First-principles data

formula & space group & case & method & volume [Å³/atom] & lab value \\
\hline
Cd3Zn4Se7 & R3m & - & r²SCAN+D4 & 25.0 & - \\
YSc2Rh3Ni3In3 & Imm2 & - & HSE06 & 16.4 & - \\
HfPd5 & Cmmm & - & AM05 & 15.1 & - \\
Mg3TaN3 & Cmcm & (100)-plane biaxial strain: -1% & GGA-PBEsol & 12.9 & - \\
WSi2C3 & Imm2 & - & HSE06 & 11.1 & - \\
SnPbGe3Si3 & Pm & -1.6% biaxial strain in the (001) plane & PBEsol0 & 23.6 & - \\
YTiBr2Cl4 & P1 & - & HSE06+D3(BJ) & 27.7 & - \\
Mg2CdZnO4 & R-3m & at 15 GPa & LDA & 9.3 & - \\
corundum-type indium oxide & R-3c & (11-20)-plane biaxial strain: -0.75% & PET-OMAD-S+D3(BJ) (machine-learned potential) & 12.5 & unstrained In2O3 (R-3c): volume 12.61 Å³/atom (diffraction) \\
In2GaAsPSb & P1 & - & r²SCAN+D3(BJ) & 27.1 & - \\
Rb2ZrCl2I4 & C2/m & - & r²SCAN & 38.8 & - \\
Ra2SeF2 & I4/mmm & - & PET-MAD-S 1.6 (machine-learned potential) & 27.7 & - \\
body-centered cubic sulfur hexafluoride & - & at 4 gigapascals & PBEsol+D3(BJ) & 11.2 & SF6 (C2/m) at ambient pressure: volume 12.64 Å³/atom (diffraction) \\
BaSrPCl & R3m & - & GGA-PBEsol & 31.4 & - \\
Ti2MoRu & Fm-3m & - & rSCAN & 15.0 & - \\
NaInTiF6 & P312 & - & GGA-PBEsol & 17.1 & - \\
TaZnAl2 & I-4m2 & - & HISS & 15.5 & - \\
TaTiMo2P4 & Pmm2 & - & mBEEF & 14.7 & - \\
Cu2IrZn & P4/mmm & - & r²SCAN & 12.6 & - \\
Y2SbTe & C2/m & - & r²SCAN & 29.5 & - \\
InSbO3 & R3m & - & r²SCAN & 15.8 & - \\
TiIrCoAl & F-43m & - & HSE06 & 13.5 & - \\
SrZrAu2Zn2 & P-3m1 & - & LDA & 20.3 & - \\
Nb3Ru4Ir & I4/mmm & - & r²SCAN & 15.2 & - \\
Al4PAs2Sb & R3m & - & HSE06 & 23.8 & - \\
Ra2ZnSO6 & Fm-3m & - & GGA-PBEsol & 12.6 & - \\
PbTi2SnO6 & Amm2 & - & mBEEF & 14.0 & - \\
Sr2BiSbO6 & R-3 & - & BEEF-vdW & 15.4 & - \\
Rb4OCl2 & I4/mmm & - & GGA-PBEsol & 33.7 & - \\
Hg2Zn2SSe3 & R3m & - & Stillinger-Weber (force field) & 24.5 & - \\
ScNbP2 & R3m & - & MACE-MPA-0 (machine-learned potential) & 17.1 & - \\
CdGeN2 (cadmium germanium nitride) & R-3m & - & GGA-PBEsol & 15.9 & - \\